Computed values

Task: estimate the DFT (r2SCAN) result for BeGa2O4 (P21/m).
Answer: magnetization M 0.00 Bohr magnetons per atom

Task: estimate the DFT (r2SCAN) result for AgPd2Ba6(2-1-12) surface (P-31m, #162).
Answer: vacuum work function 2.30 eV

Task: estimate the DFT (r2SCAN) result for B19 IrW.
Answer: ρ_calc 21.02 g/cc, signed distance to the hull of all other phases (positive above) -26 meV/atom, cohesive energy E_c 7.84 eV atom⁻¹ and DOS at E_F 0.59 per eV per atom

Task: estimate the a search for surface states (r2SCAN+rVV10) result for Al2GeTe (I-42d, #122) (remark: may differ on a face or cut of like energy).
Answer: theoretical band gap narrowing due to unoccupied surface states 0.44 eV, theoretical energy by which filled surface states extend into the bandgap 0.02 eV and theoretical energy range of the band gap covered by surface states 0.46 eV

Q: What does r2SCAN+rVV10 give for NaAlTe3 (P21/c)?
A: The enthalpy of formation is -0.62 eV atom⁻¹.

Task: estimate the DFT (r2SCAN) result for Fe3Ir13 (Amm2).
Answer: shear modulus G 182 GPa and tensile modulus 459 GPa

Task: estimate the DFT (r2SCAN) result for a neutral Zn vacancy defect (VZn) in ordered Mg0.25Zn0.75O (Cm, #8) (at the Zn-rich extreme).
Answer: defect formation energy 6.36 eV

Q: What does r2SCAN+U give for the (112) surface of Cu3SiO4 (I-42m) (remark: may be polar)?
A: The surface energy γ is 0.77 J/m².

Task: estimate the DFT (r2SCAN) result for TiAs2 (Pnnm, #58).
Answer: shear modulus G 75 GPa and tensile modulus 185 GPa

Task: estimate the band alignment in G0W0 (on r2SCAN's bands) result for SbSiTe3(0001) surface (R-3, #148).
Answer: IP (G0W0, most stable surface) 5.28 eV and electron affinity χ of the lowest-energy surface from G_0W_0 4.27 eV

Q: What does DFT (r2SCAN) give for CrMg7Ag24F48 (P-1, #2)?
A: The enthalpy of formation is -1.99 eV atom⁻¹.

Q: What does DFT (r2SCAN) give for Ni2Ta3 (I4/mmm, #139)?
A: The shear modulus G is 63 GPa and the tensile modulus is 174 GPa.

Q: What does the study of doping limits (r2SCAN+rVV10, against HSE06's band edges) give for MgHg2Se2S (Cmc21)?
A: The E_C − E_F at the n-type doping limit is -0.45 eV, the p-type Fermi-level pinning energy above the valence-band maximum is 0.22 eV and the larger of the doping-limit offsets E_C − E_lim(n) and E_lim(p) − E_V is 0.22 eV.

Q: What does DFT (r2SCAN) give for Sc2Hf2N3 (C2/m)?
A: The V/N is 13.2 Å3/atom.

Q: What does DFT (r2SCAN) give for InAg4Li4(411) surface (I4/mmm, #139)?
A: The vacuum work function is 3.45 eV.

Q: What does r2SCAN+rVV10 give for the (100) surface of NdBi (Fm-3m)?
A: The vacuum work function is 3.97 eV.

Q: What does DFT (r2SCAN) give for AuMg2 (Pnma, #62)?
A: The enthalpy of formation is -0.52 eV atom⁻¹.

Task: estimate the r2SCAN+rVV10 result for CuLa3GeSe7 (P63, #173).
Answer: V/N 25.5 Å3/atom
Measurements on it find a volume of 25.46 Å³/atom (diffraction).

Task: estimate the hybrid DFT (HSE06) result for GdLa2O3 (P-3m1, #164).
Answer: ρ_calc 8.32 g/cc and signed distance to the hull of all other phases (positive above) 116 meV/atom

Q: What does DFT (r2SCAN) give for the (010) surface of ScSbO4 (Cmmm)?
A: The IP is 7.72 eV.

Q: What does DFT (r2SCAN) give for Zr2InN (P63/mmc)?
A: The V/N is 17.5 Å3/atom.

Q: What does the study of adsorption in BEEF-vdW (on RPBE's structures) give for AgPdMg2(001) surface (P4/mmm, #123) (slab: large)?
A: The BEEF-vdW error estimate for E_ads(H) is 0.15 eV, the Bayesian error estimate for the CO adsorption energy (BEEF-vdW) is 0.12 eV and the BEEF-vdW ensemble uncertainty in the adsorption energy difference between H and CO is 0.11 eV.

Q: What does an optimally tuned hybrid (PBE-based) give for CsGaS2-mC16 (C2/c)?
A: The tuned percentage of short-range HF exchange is 31.4 % and the Wannier spread Ω of the orbital used for tuning is 2.45 Å².

Q: What does r2SCAN+rVV10 give for In9Pd2Cs (P6/mmm, #191)?
A: The equilibrium crystal shape (ECS) elongation is 1, the flatness of the equilibrium crystal shape is 1, the percentage of total facet area from the dominant form in the equilibrium morphology is 40 %, the Wulff-shape surface energy Σγ_hkl A_hkl/ΣA_hkl is 0.64 J/m², the E_form (5 nm NP) is -0.200 eV atom⁻¹ and the sphericity of the equilibrium crystal shape is 0.96.